DFT results

rock-salt NaBr; BLYP; polycrystalline shear modulus G 10.3 GPa; E$_{iso}$ 25.8 GPa; isotropic Poisson's ratio 0.254; elastic tensor component C$_{11}$ 32.1 GPa; elastic tensor component C$_{12}$ 10.3 GPa; elastic tensor component C$_{13}$ 10.3 GPa [measured: shear modulus 11.6 GPa, Young's modulus 28 GPa (cubic, 293 K, polycrystal average from single-crystal data), Poisson's ratio 0.264 (isotropic average of measured elastic constants), C11 41.53 GPa (single crystal, 240 K), C12 10.01 GPa (cubic, single crystal, 300 K)]
CaMn$_2$O$_4$ (Pbcm); rev-vdW-DF2; unit-cell parameter a 3.174 Å; unit-cell parameter b 9.898 Å; unit cell dimension c 9.663 Å [measured: a = 3.155, b = 9.988, c = 9.677 Å (293 K, diffraction, on the paper's own axes)]
Lu$_5$Sn$_3$ (P6$_3$/mcm); r2SCANh; V/N 26.2 Å3/atom
KInS$_2$ (C2/c); SCAN; V/N 28.1 Å3/atom [measured: volume 27.91 Å³/atom (diffraction)]
ErBiW$_2$O$_9$ (Pnma); DFT (r2SCAN); unit-cell parameter a 31.866 Å; unit-cell parameter b 5.627 Å; unit cell dimension c 3.935 Å [measured: a = 32.112, b = 5.64, c = 3.958 Å (293 K, diffraction, on the paper's own axes)]
MgAl2O4 spinel (Fd-3m); HSE06+D3; elastic tensor component C$_{33}$ 293 GPa; elastic tensor component C$_{44}$ 158 GPa; elastic tensor component C$_{66}$ 158 GPa [measured: C44 154 GPa (spinel, 298 K)]
thenardite (Na$_2$SO$_4$) (Fddd); DFT (r2SCAN); V/N 12.5 Å3/atom [measured: volume 12.67 Å³/atom (diffraction)]
Bi$_4$Ge$_3$O$_{12}$ (I$\bar{4}$3d); PBE0; enthalpy of formation -1.49 eV per atom
Cr$_2$GeC MAX phase (P6$_3$/mmc); vdW-DF2; incompressibility 139 GPa [measured: bulk modulus 169 GPa (anvil cell compression)]
AlB2-type ScB$_2$ (P6/mmm); RPBE; polycrystalline shear modulus G 188 GPa; E$_{iso}$ 419 GPa; isotropic Poisson's ratio 0.117; elastic tensor component C$_{11}$ 479 GPa; elastic tensor component C$_{12}$ 46.0 GPa; elastic tensor component C$_{13}$ 61.0 GPa [measured: Young's modulus 480 GPa (experiment quoted from Levchenko et al.)]
TiCoSn (F$\bar{4}$3m); vdW-DF-cx; V/N 16.9 Å3/atom [measured: volume 18.08 Å³/atom (diffraction)]
cubic Laves phase LuIr$_2$; HSE06, corrected for spin-orbit coupling; enthalpy of formation -0.87 eV per atom